{"formula": "PN2Cl5", "sg": "P1", "xc": "PBEsol0", "calculated minimum direct energy gap [eV]": 5.195}
{"formula": "Rb2LaBiTe4", "sg": "P2/m", "case": "at 1 GPa", "xc": "RS-DDH", "calculated minimum direct energy gap [eV]": 2.294}
{"formula": "K3Ag3SbAs", "sg": "R3m", "xc": "evGW0@PBEsol", "calculated minimum direct energy gap [eV]": 1.891, "median photon energy hν for optical transitions [eV]": 3.691}
{"formula": "YLu2TaO7", "sg": "Cmcm", "xc": "HSE06", "calculated minimum direct energy gap [eV]": 5.053}
{"formula": "cubic CaSiO3 perovskite", "case": "-3% [001] uniaxial strain", "xc": "HSE06", "calculated minimum direct energy gap [eV]": 7.087, "reciprocal of the direction-averaged inverse hole effective mass [m0]": 0.864, "E_strained − E_unstrained [meV/atom]": 8.307, "uniaxial stress (tension positive) [GPa]": -9.889}
{"formula": "Zn5HgSe3Te3", "sg": "P3m1", "xc": "B3LYP", "calculated minimum direct energy gap [eV]": 1.444}
{"formula": "InGaF6", "sg": "R-3", "xc": "DD-r²SCANH", "calculated minimum direct energy gap [eV]": 10.25}
{"formula": "Ga2PSb", "sg": "Pmc21", "xc": "CAM-B3LYP", "calculated minimum direct energy gap [eV]": 3.333}
{"formula": "BaAu2SiS3Se", "sg": "P1", "xc": "HSE06", "calculated minimum direct energy gap [eV]": 2.265, "median photon energy hν for optical transitions [eV]": 6.336}
{"formula": "CuAgSb2O4", "sg": "P1", "xc": "evGW0@PBEsol", "calculated minimum direct energy gap [eV]": 2.505}
{"formula": "PbSnS2", "sg": "Amm2", "case": "biaxial ε∥ = +1%, (001) plane", "xc": "GW (G0W0@r²SCAN)", "remark": "doubtful: the k-points may have missed a band edge, or a crossing of bands", "calculated minimum direct energy gap [eV]": 1.544}
{"formula": "Mg2Pb5S5Se2", "sg": "Cm", "case": "-3% [010] uniaxial strain", "xc": "r2SCAN", "calculated minimum direct energy gap [eV]": 1.072}
{"formula": "CdMgS2", "sg": "Cmc21", "xc": "TPSSh", "calculated minimum direct energy gap [eV]": 2.051}
{"formula": "C28H26Sn2", "sg": "P-1", "xc": "r²SCAN+D3(BJ)", "calculated minimum direct energy gap [eV]": 0.923}
{"formula": "Cs2HgSe2", "sg": "C2/m", "expt.": "Cs2HgSe2 (Pbam): optical gap 3.0 eV (at an unstated temperature, by diffuse reflectance, on a powder)", "xc": "HSE06", "calculated minimum direct energy gap [eV]": 2.653}
{"formula": "CdZn3S2Se2", "sg": "Pmm2", "xc": "HSE12s", "calculated minimum direct energy gap [eV]": 2.357, "reciprocal of the direction-averaged inverse hole effective mass [m0]": 0.403, "Hill shear modulus [GPa]": 27.31, "Hill-averaged Young's modulus [GPa]": 71.96, "VRH Poisson's ratio": 0.317, "longitudinal wave speed cL in a polycrystal [km s⁻¹]": 4.599}
{"formula": "Li5NI2", "sg": "Immm", "case": "same cell size and shape as Li5NBr2", "xc": "HSE06", "calculated minimum direct energy gap [eV]": 3.385}
{"formula": "MgAl2SnO6", "sg": "P-3m1", "xc": "HSE06", "calculated minimum direct energy gap [eV]": 1.504}
{"formula": "Cu2Ga4S6IBr", "sg": "P1", "case": "at a pressure of 3 GPa", "xc": "HSE06", "calculated minimum direct energy gap [eV]": 2.363}
{"formula": "Pb3SnMgTe5", "sg": "R3m", "case": "-2% uniaxial strain along [11-20]", "xc": "N12-SX", "calculated minimum direct energy gap [eV]": 1.023}
{"formula": "Pb2ScBiO6", "sg": "Fm-3m", "xc": "TM", "calculated minimum direct energy gap [eV]": 2.157}
{"formula": "Pb4Sb6S13", "sg": "P1", "case": "at a pressure of 0.5 GPa", "xc": "rVV10", "calculated minimum direct energy gap [eV]": 0.989}
{"formula": "Na4WO5", "sg": "I4", "xc": "PBEsol", "calculated minimum direct energy gap [eV]": 3.655}
{"formula": "Li2CuSbS4", "sg": "Pc", "xc": "LDA", "calculated minimum direct energy gap [eV]": 0.918}